Computed values

Q: What does PBE0@PBE give for rhombohedral Pb2ZrSnO6 (#160) ((0001) biaxial strain, ε = +1.6%) (remark: doubtful: the step to a band edge, which was taken from another method's bands, may not hold here)?
A: The theoretical direct band gap is 5.196 eV.

Task: estimate the DFT-PBE result for a nanosheet of NaAlI4.
Answer: theoretical direct band gap 1.893 eV

Task: estimate the B3LYP result for Ge2Sc2Te5 (P-3m1) (-0.75% uniaxial strain along [0001]).
Answer: theoretical direct band gap 1.504 eV

Task: estimate the HSE06@PBE result for monoclinic Cd4Se3Te (#8).
Answer: theoretical direct band gap 1.046 eV

Task: estimate the SCAN result for a nanosheet of GeTe (under an in-plane biaxial strain of -3%) (remark: doubtful: the gap is so narrow that the bands may be crossed or inverted).
Answer: theoretical direct band gap 0.253 eV

Q: What does PBE0@PBE give for rhombohedral LiBiO3 (#161)?
A: The theoretical direct band gap is 2.641 eV.
As measured, LiBiO3 (Pccn) has an optical gap of 1.7 eV (diffuse reflectance).

Q: What does DFT (LDA) give for rhombohedral ZnCO3 (#167) (keeping the CdCO3 lattice)?
A: The theoretical direct band gap is 3.423 eV.

Task: estimate the GFN1-xTB (tight binding) result for TiO2-II ((100) biaxial strain, ε = +2%).
Answer: theoretical direct band gap 1.982 eV
In the lab, unstrained TiO2 (anatase, I41/amd) shows a smallest direct gap of 3.5 eV.

Task: estimate the AM05 result for orthorhombic Pb2BiTaO6 (#25).
Answer: theoretical direct band gap 1.627 eV

Q: What does GFN1-xTB (tight binding) give for a nanosheet of PtSe2?
A: The theoretical direct band gap is 1.243 eV.

Q: What does DFT-PBEsol give for monoclinic Ag3SiP7 (#11)?
A: The theoretical direct band gap is 0.357 eV.

Q: What does DFT-r2SCAN give for wolframite InTaO4?
A: The theoretical direct band gap is 4.401 eV.

Task: estimate the rev-vdW-DF2 result for trigonal WMo3Se5Te3 (#156).
Answer: theoretical direct band gap 0.675 eV

Task: estimate the DFT-HSE06 result for orthorhombic Hf2ZrTiO8 (#35) (-2% uniaxial strain parallel to [100]).
Answer: theoretical direct band gap 4.182 eV

Q: What does DFT (LDA) give for CuAu-ordered AlGaAs2 (+1% uniaxial deformation along [100], cell otherwise fixed)?
A: The theoretical direct band gap is 0.959 eV.

Task: estimate the DFT-PBE result for HfSiC2 (P63mc).
Answer: theoretical direct band gap 1.083 eV

Task: estimate the r2SCAN+rVV10 result for trigonal Cd3S2Se (#164).
Answer: theoretical direct band gap 0.952 eV

Task: estimate the HSE06@PBE result for monoclinic LiInBr2I2 (#10) ((100) biaxial strain, ε = -1%).
Answer: theoretical direct band gap 2.515 eV

Q: What does DFT-r2SCAN give for ZnSnO3 (P2/c) (-3% biaxial strain in the (001) plane, other dimensions held) (remark: doubtful: the gap is so narrow that the bands may be crossed or inverted)?
A: The theoretical direct band gap is 0.146 eV.
Experimentally, unstrained ZnSnO3 (R-3) has a band gap of 3.7 eV (powder, optical absorption).

Q: What does DFT-PBE give for ZnTe?
A: The theoretical direct band gap is 1.075 eV.
In experiments on ZnTe (F-43m), the band gap is 2.2 eV (approximate).

Task: estimate the HSE06@PBE result for tetragonal SnWO5 (#107) (at 9 gigapascals).
Answer: theoretical direct band gap 4.136 eV

Q: What does GFN1-xTB (tight binding) give for WMo3S6Se2 (P3m1) (+1.5% biaxial strain in the (0001) plane) (remark: doubtful: it relaxed to a cell whose proportions differ from the given one's by over 8%)?
A: The theoretical direct band gap is 0.431 eV.

Task: estimate the RPBE result for Pb3PtS8 (R-3m).
Answer: theoretical direct band gap 0.353 eV

Q: What does DFT-HSE06 give for trigonal In2GaP3 (#156)?
A: The theoretical direct band gap is 1.248 eV.